Computed values

crystal	space group	system	functional	remark	result	measured
TaMoS3Se	P3m1	-	r²SCAN+D3(BJ)	-	density of states within about 0.2 eV of the Fermi energy 0.412 states/eV per atom	-
Cu3Au-type Pt3In	-	-	DFT-PBE	-	DOS at the Fermi level 0.862 states/eV per atom; avg. Fermi velocity vF 3.723 10⁵ m/s	-
tetragonal CuCo7	P4/mmm	(001) biaxial strain, ε = -1%	DFT-PBE	-	density of states within about 0.2 eV of the Fermi energy 1.133 states/eV per atom; DOS spin polarization near EF -72.97 %; highest spin magnetic moment among all atomic sites 1.654 Bohr magnetons; E(ε) − E(0) 1.589 meV atom⁻¹; avg. in-plane stress (+ = tension) -2.347 GPa	-
trigonal Al3P2As	P3m1	sheared by +2.25% between the [11-20] and [1-100] axes	PET-OMat-S (machine-learned potential)	-	E(ε) − E(0) 1.727 meV atom⁻¹; τ_shear 1.098 GPa	-
monoclinic ZrSi2O6	C2	-	AM05	doubtful: it includes the strain energy of another functional's geometry	formation energy from the elements -2.9 eV/atom	-
CrAsSe4	-	sheet, -3% biaxial strain in its plane	DFT-PBEsol	-	calculated E_gap 0.0 eV	-
chalcopyrite AgGaTe2	-	-	PET-OMat-S (machine-learned potential)	-	bulk elastic modulus 40 GPa	bulk modulus = 41.21 GPa (powder)
hexagonal VNbSe4	P-6m2	under biaxial strain of +1.6% in the (0001) plane, other dimensions fixed	PBE+D3(BJ)	-	mean NN distance 2.555 Å; shortest Nb–neighbor distance in the first coordination shell 2.593 Å; longest Nb–neighbour distance in the first coordination sphere 2.593 Å	-
WMn2Sn	Fm-3m	+3.6% biaxial strain in the (001) plane, other dimensions held	DFT-PBE	-	mean NN distance 2.702 Å; shortest Mn–neighbor distance in the first coordination shell 2.702 Å; longest Mn–neighbour distance in the first coordination sphere 2.702 Å	-
orthorhombic CoB	Pnma	-3.6% strain along the [100] axis, no transverse cell relaxation	DFT-PBEsol	-	E(ε) − E(0) 15.88 meV atom⁻¹; uniaxial stress (+ tensile, − compressive) -18.65 GPa	-
tetragonal LaC2	I4/mmm	+1.6% uniaxial strain along [001], other dimensions held	WC	-	lowest optical-branch frequency at the BZ center (negative for an imaginary mode) 299.8 1/cm	-
Ni3Sb	P63/mmc	-	DFT (LDA)	-	density of states within about 0.2 eV of the Fermi energy 0.834 states/eV per atom	-
tetragonal Cs2PdCl4	P4/mmm	-	DFT (r2SCAN)	-	average volume per atom 37 A^3/atom	volume = 36.76 Å³/atom (diffraction)
trigonal TiO2	P3121	under uniaxial strain of +1% in the [0001] direction	hybrid DFT (HSE06)	-	calculated E_gap 4.9 eV	unstrained TiO2 (anatase, I41/amd): band gap = 3.2 eV (bulk value)
cotunnite (PbCl2)	-	(010) biaxial strain, ε = +1.2%	DFT-PBEsol	-	average volume per atom 26 A^3/atom	unstrained PbCl2 (Pnma): volume = 25.91 Å³/atom (diffraction)
cubic ordered Mg0.5Zn0.5Co2O4	F-43m	-	DFT-PBEsol	-	formation energy from the elements -1.4 eV/atom	-
Zn3V2O8	Cmce	+1.6% biaxial strain in the (100) plane	DFT (r2SCAN)	-	average volume per atom 11 A^3/atom	-
CsLaZr2O6	Amm2	-3% uniaxial strain along [010], other dimensions held	DFT-PBEsol	-	calculated E_gap 3.0 eV	-
trigonal InGa2Al3Sb6	P31m	-	DFT-PBE	-	cell parameter a 7.665 Å; cell parameter along the c axis 7.281 Å; theoretical density 4.777 g/cc; mean NN distance 2.700 Å; shortest In–neighbor distance in the first coordination shell 2.840 Å; longest In–neighbour distance in the first coordination sphere 2.852 Å	-
shandite Ni3Pb2S2	-	-	PET-OMat-S (machine-learned potential)	-	formation energy from the elements -0.3 eV/atom	-
tetragonal AlH2F	P4/mmm	-	SCAN	-	calculated E_gap 2.7 eV	-
sudburyite (PdSb)	P63/mmc	-	AM05	-	density of states within about 0.2 eV of the Fermi energy 0.480 states/eV per atom; avg. Fermi velocity vF 7.518 10⁵ m/s	-
trigonal ordered PtS0.75Se1.25	P3m1	P3m1 ordering, 12% unlike pairs	r²SCAN+D3(BJ)	-	formation energy from the elements -0.5 eV/atom	-
B2 NiMn	-	-	DFT (r2SCAN)	-	theoretical density 7.576 g/cc; mean NN distance 2.529 Å; cell parameter a 2.920 Å; avg. NN distance at the Mn site (8 neighbors) 2.529 Å	a = 2.97 Å (β, cubic, powder, precipitate isolated from aged Fe-Ni-Mn martensite, X-ray diffraction)
C15b MgCu4Sn	-	under uniaxial strain of +1% in the [110] direction	DFT (r2SCAN)	-	theoretical density 7.678 g/cc; mean NN distance 2.603 Å; shortest Sn–neighbor distance in the first coordination shell 2.888 Å; longest Sn–neighbour distance in the first coordination sphere 3.040 Å; average transverse strain -0.235 %	-
monoclinic InSe	-	under uniaxial strain of +2.25% in the [010] direction	PBE+D3	-	E(ε) − E(0) 1.997 meV atom⁻¹; uniaxial stress (+ tensile, − compressive) 1.063 GPa	-
monoclinic HfZrCN	P2/m	P2/m starting geometry (form 1)	SevenNet-0 (machine-learned potential)	-	average volume per atom 12 A^3/atom	-
hexagonal TaRu2N3	P-6m2	-	DFT-PBE	-	density of states within about 0.2 eV of the Fermi energy 0.950 states/eV per atom	-
monoclinic Rb2PNO6	Pm	same cell size and shape as K2PNO6	DFT-PBEsol	-	mean NN distance 1.641 Å; avg. NN distance at the Rb site (12 neighbors) 3.019 Å	-
trigonal YSc2N3	P-3m1	-	PET-OMAD-S (machine-learned potential)	-	E − E(P2/m ordering) -16.98 meV atom⁻¹	-
trigonal ordered Sn0.5Ge0.5Pb2	P3m1	-	DFT (r2SCAN)	-	average volume per atom 38 A^3/atom	-
rhombohedral SnGe2N4	R3m	sheared by +1.2% between the [1-100] and [11-20] axes	DFT-PBEsol	-	electron effective mass m* 0.15 m₀	-